Calculated properties

crystal; space group; system; theory; remark; result; experiment
Ga1 In2 P3; P3m1, #156; +1.5% [0001] uniaxial strain; PET-OMat-S (machine-learned potential); -; "strain energy Es 1.891 meV per atom; σ_uniaxial (tensile > 0) 1.684 GPa"; -
Cl2 Cs4 F1 H1; Cmmm, #65; -; DFT (PBE); -; "ρ 3.740 g cm⁻³; mean distance to the closest neighbouring atom 3.139 Å; a-axis length 11.31 Å; b 12.02 Å; lattice constant c 4.068 Å; mean Cl-site bond distance (CN = 14) 3.832 Å"; -
MnGa; P213; -; r2SCAN+rVV10; -; "density of states N(E) averaged over approximately EF ± 0.2 eV 0.517 states/eV per atom; electron spin polarization in an energy window around EF -66.83 %; maximum atom-resolved spin moment 3.304 μ_B"; -
Cd1 S3 Se3 Zn5; Cm, #8; -; DFT-LDA; -; "a-axis length 19.34 Å; b 3.881 Å; lattice constant c 6.756 Å; ρ 5.094 g cm⁻³; mean distance to the closest neighbouring atom 2.356 Å; conventional unit cell angle β 96.75 degrees"; -
Ga1 In1 O4 Zn1; R3m, #160; -1.5% [0001] uniaxial strain; PBE0; -; computed minimum vertical band gap 3.907 eV; unstrained Ga1 In1 O4 Zn1 (R-3m): band gap = 3.27 eV (powder, optical gap)
Al1 Ga2 N3; Imm2, #44; -; DFT (PBEsol); -; energy relative to the Cc ordering 0.165 meV per atom; -
Ba1 Hf2 O6 Sr1; Imm2, #44; -; PBE+U; doubtful; mh* (harmonic average over directions) 1.957 m_0; -
Ga4 Na1; I4/mmm, #139; biaxially strained by -3.6% in the (001) plane; MACE-MPA-0 (machine-learned potential); -; "strain energy Es 8.884 meV per atom; mean in-plane normal stress in the tension-positive convention -2.023 GPa"; -
Hf1 S2 Se2 Ta1; P3m1, #156; -; optB88-vdW; -; density of states N(E) averaged over approximately EF ± 0.2 eV 0.388 states/eV per atom; -
Pb2CO2; I-4m2; -; PBE+D3(BJ); -; V/N 16.5 A^3/atom; -
Co3 Pd1; C2/m, #12; -; MACE-MPA-0 (machine-learned potential); -; ΔEf 0.07 eV atom⁻¹; -
Ru1 Ta1; R-3m, #166; -; TPSS; -; "density of states N(E) averaged over approximately EF ± 0.2 eV 1.072 states/eV per atom; average electron speed at the Fermi level 4.837 10⁵ m/s"; -
Co6 K2 O7; Pnnm, #58; -; PBE+U; -; maximum atom-resolved spin moment 2.630 μ_B; -
zinc-blende ZnSe; -; -; DFT-LDA; doubtful; total (electronic + ionic) dielectric constant 10.2; static permittivity = 9.2 (zincblende)
calcite-type MgCO₃; -; -; DFT (PBE); -; total (electronic + ionic) dielectric constant 7.0; static permittivity = 8.1 (298 K)
Cd1 O4 Sn1 Zn1; Imma, #74; -; DFT-LDA; -; computed energy gap 0.43 eV; -
ordered Hf₀.₂₅Zr₀.₇₅O₂; Pm, #6; biaxially strained by +2.4% in the (001) plane; DFT (PBEsol); doubtful; conduction-band effective mass 2.24 m_0; -
Sn3GeSi2N8; C2; -0.8% uniaxial strain along [010]; DFT (PBE); -; computed energy gap 0.90 eV; -
Nb1 O6 Ru1 Sr2; I4/m, #87; -; DFT (PBE); -; magnetic moment 0.08 Bohr magnetons per atom; -
Cd1 K1 Sb1; P4/nmm, #129; -; PET-MAD-S 1.6 (machine-learned potential); -; softest optical mode frequency at q = 0 (negative if unstable) 49.60 cm-1; -
TiBiFe2O6; R3; at 1.5 GPa; DFT (PBEsol); not the ground state; V/N 11.4 A^3/atom; -
Ge1 Pd6 Si2; P-62m, #189; +1.5% [11-20] uniaxial strain; r2SCAN meta-GGA; -; "a-axis length 6.543 Å; lattice constant c 3.492 Å; ρ 9.743 g cm⁻³; mean distance to the closest neighbouring atom 2.479 Å; distance from germanium to the closest atom in its first coordination shell 2.504 Å; d_max from Ge to its first coordination shell 2.634 Å"; -
As1 Ge1 Ru6; R-3m, #166; -; DFT (PBEsol); -; V/N 13.8 A^3/atom; -
ordered ZnSe₀.₂₅S₀.₇₅; P-43m, #215; -; PBEsol+D3(BJ); -; computed minimum vertical band gap 1.721 eV; -
rock-salt LiH; -; -1.6% [111] uniaxial strain; PBEsol+D3(BJ); -; "softest optical mode frequency at q = 0 (negative if unstable) 709.5 cm-1; direction-averaged optical dielectric constant 4.907; long-wavelength refractive index n∞ averaged over polarisation directions 2.215; birefringence Δn (ne − no) 0.002"; unstrained LiH (Fm-3m): electronic permittivity = 3.61, refractive index = 1.9 (prism indices at 436-589 nm extrapolated to infinite wavelength)
hexagonal Ge₂Sb₂Te₅; P-3m1, #164; +2% [11-20] uniaxial strain; rev-vdW-DF2; -; "strain energy Es 2.230 meV per atom; σ_uniaxial (tensile > 0) 1.188 GPa"; -
ferroelectric LiTaO3; R3c; -1% uniaxial strain along [11-20]; DFT (PBEsol); -; V/N 10.5 A^3/atom; unstrained LiTaO3 (R3c): volume = 10.56 Å³/atom (diffraction)
Al1 C2 Si1 Zr4; Pm, #6; pressure: 20 GPa; DFT (PBE); -; V/N 14.7 A^3/atom; -
rock-salt SnSb; Fm-3m; +1% uniaxial strain along [001]; r2SCAN meta-GGA; without LO-TO splitting; ω_max(Γ) 76 cm-1; -
ordered Sc₀.₈In₀.₂N; R-3m, #166; -; DFT (PBE); -; conduction-band effective mass 0.39 m_0; -
Hf1 Mo1 N2; P-6m2, #187; -; SCAN; -; ΔEf -1.02 eV atom⁻¹; -
skutterudite FeSb₃; -; -; DFT (PBE); -; magnetic moment 0.25 Bohr magnetons per atom; -